First-principles data

HfSc3N4 (Pm-3m) by PBE → ΔHf -2.06 eV per atom
La2YAlO6 (P3m1) by SCAN → ΔHf -3.41 eV per atom
Ba2ScNbO6 (P4/mmm) by PBE (remark: doubtful: it includes the strain energy of another functional's geometry) → ΔHf -3.03 eV per atom
Nb2Ni2GeSi3 (Pm) by WC (remark: doubtful: it includes the strain energy of another functional's geometry) → ΔHf -0.38 eV per atom
Cd7SeSTe5 (Cm) by LDA → ΔHf -0.41 eV per atom
RuNiSi4 (R-3m) by PBE → ΔHf -0.31 eV per atom
CdHg2Te3 (C222) by LDA → ΔHf -0.21 eV per atom
Cd3Be3SSe5 (P3m1) by PBE → ΔHf -0.61 eV per atom
PdCo5GeSi5 (Pmm2) by PBE (remark: doubtful: it includes the strain energy of another functional's geometry) → ΔHf -0.34 eV per atom
CoNi3Si8 (I4/mmm) by LDA → ΔHf -0.54 eV per atom
Pt4TiSi3 (Pm) by MACE-MPA-0 (machine-learned potential) → ΔHf -0.68 eV per atom
SnMoSe4 (P2/m) by LDA → ΔHf -0.35 eV per atom
NaLi2F3 (Immm) by SevenNet-l3i5 (machine-learned potential) → ΔHf -2.86 eV per atom
Sc2SnO5 (Cmcm) by r2SCAN (remark: doubtful: it includes the strain energy of another functional's geometry) → ΔHf -3.13 eV per atom
HfCr2P12 (C2/c) by PBE → ΔHf -0.38 eV per atom
ordered Sn0.5Ge0.25Si0.25 (R3m) by PBE → ΔHf 0.18 eV per atom
Sc4In3N7 (C2/m) by PET-OMat-S (machine-learned potential) → ΔHf -0.99 eV per atom
TiMoSe2Te2 (P3m1) by r2SCAN+rVV10 (remark: doubtful: it includes the strain energy of another functional's geometry) → ΔHf -0.71 eV per atom
BaSrSi4 (P2/m) by WC → ΔHf -0.48 eV per atom
CdRuP2 (R3m) by rSCAN (remark: doubtful: it includes the strain energy of another functional's geometry) → ΔHf 0.01 eV per atom
NaMgF3 (Pnma) by LDA → ΔHf -3.68 eV per atom [experiment: formation enthalpy = -1702 kJ/mol (powder, 298 K, precipitation calorimetry)]
TiVSi2 (Pmm2) by r2SCAN → ΔHf -0.39 eV per atom
TiHf3Se4Te4 (P3m1) by PBE+D3(BJ) → ΔHf -1.04 eV per atom
Ti5VC4 (P-3m1) by PBE (remark: doubtful: it includes the strain energy of another functional's geometry) → ΔHf -0.66 eV per atom